{"compound": "rutile TiO₂", "space_group": "P4₂/mnm, #136", "system": "+1% biaxial strain in the (001) plane, other dimensions held", "method": "PBE0", "theoretical bandgap energy [eV]": 4.08, "observed": "unstrained TiO2 (rutile, P42/mnm): band gap 3.0 eV (bulk)"}
{"compound": "PbVCO", "space_group": "P3m1", "method": "PBEsol", "lattice parameter along the a axis [Å]": 3.238, "unit cell dimension c [Å]": 6.860, "mass density [g cm⁻³]": 7.630, "mean nearest-neighbor separation [Å]": 1.934, "smallest first-neighbour distance of oxygen [Å]": 1.642, "largest O–ligand distance in the first coordination shell [Å]": 1.642}
{"compound": "alpha-Na₂MoO₄", "system": "+1% biaxial strain in the (001) plane", "method": "PBEsol", "theoretical min. direct gap [eV]": 4.448, "observed": "unstrained Na2MoO4 (Fd-3m): optical gap 4.57 eV (absorption edge from [F(R)hv]^2 plot, UV-Vis diffuse reflectance)"}
{"compound": "monoclinic Mo₄SSe₆Te", "space_group": "Pm, #6", "system": "+1.5% uniaxial strain along [010]", "method": "LDA", "E_strain [meV per atom]": 2.424, "uniaxial stress (tension positive) [GPa]": 2.562}
{"compound": "PtCo3Si4", "space_group": "R3", "method": "MACE-MPA-0 (machine-learned potential)", "bulk modulus B [GPa]": 229}
{"compound": "TiTaNbN3", "space_group": "C2/c", "method": "rSCAN", "N(E) within ~0.4 eV of E_F [states/eV per atom]": 0.350}
{"compound": "tetragonal TaGe₂", "space_group": "I4/mmm, #139", "system": "+3% uniaxial strain along [100]", "method": "rev-vdW-DF2", "lowest zone-center optical phonon frequency (negative if imaginary) [cm^-1]": 145.4}
{"compound": "cubic Fe₃NiC", "space_group": "Pm3̄m, #221", "method": "LDA", "cell volume per atom [Å^3/atom]": 9.9}
{"compound": "YPtGa", "space_group": "P-62m", "method": "r2SCAN", "N(E) within ~0.2 eV of E_F [states/eV per atom]": 0.660}
{"compound": "monoclinic ZrGeO₄", "space_group": "C2/m, #12", "method": "rigid-ion Morse (force field)", "remark": "doubtful: it relaxed to a cell whose proportions differ from the given one's by over 8%", "cell volume per atom [Å^3/atom]": 12.7, "observed": "ZrGeO4 (I41/a): volume 10.41 Å³/atom (diffraction)"}
{"compound": "trigonal TaGeC₂", "space_group": "P3m1, #156", "system": "P3m1 order with 25% unlike pairs", "method": "LDA", "mass density [g cm⁻³]": 9.085, "mean nearest-neighbor separation [Å]": 1.997, "lattice parameter along the a axis [Å]": 3.261, "unit cell dimension c [Å]": 22.04}
{"compound": "monoclinic Zr₂TaMoC₄", "space_group": "C2/m, #12", "system": "-1.5% biaxial strain in the (100) plane", "method": "PET-OMat-S (machine-learned potential)", "E_strain [meV per atom]": 8.900, "direction-averaged in-plane stress σ_ip (positive for tension) [GPa]": -8.299}